First-principles data

| crystal | symmetry | system | theory | cell volume per atom [Å3/atom] | observed |
|---|---|---|---|---|---|
| Ce<sub>3</sub>TaO<sub>6</sub>Cl<sub>3</sub> | P6<sub>3</sub>/m, hexagonal | (0001) biaxial strain, ε = +0.8% | PET-OMat-S (machine-learned potential) | 16.0 | unstrained Ce3TaO6Cl3 (P63/m): volume 15.49 Å³/atom (diffraction) |
| Ba<sub>2</sub>TiSnO<sub>6</sub> | Pmm2, orthorhombic | (010) biaxial strain, ε = -0.5% | GGA-PBEsol | 13.3 | - |
| L10 iron palladium | - | - | PET-OMat-S (machine-learned potential) | 13.0 | - |
| zinc hexafluorostannate | Pm, monoclinic | (100) biaxial strain, ε = -1.5% | GGA-PBE | 13.4 | unstrained ZnSnF6 (R-3): volume 13.55 Å³/atom (diffraction) |